Calculated properties

orthorhombic Li2HfO3 (Cmmm); hybrid DFT (HSE06) (remark: doubtful: two programs disagree under PBEsol); calculated minimum direct band gap: 6.210 eV
hexagonal CdTe; optB88-vdW; calculated minimum direct band gap: 0.474 eV [measured: CdTe (P63mc): band gap 1.47 eV (film, UV-Vis absorption)]
stannite-type Cu2CdGeTe4, +1.6% [001] uniaxial strain; GW (G0W0 from HSE06); calculated energy gap: 0.6 eV
cubic Zr3ZnN (Pm-3m), constrained to the Ti3ZnN lattice; hybrid DFT (HSE06); D(E) averaged from about 0.2 eV below to about 0.2 eV above E_F: 0.285 states/eV per atom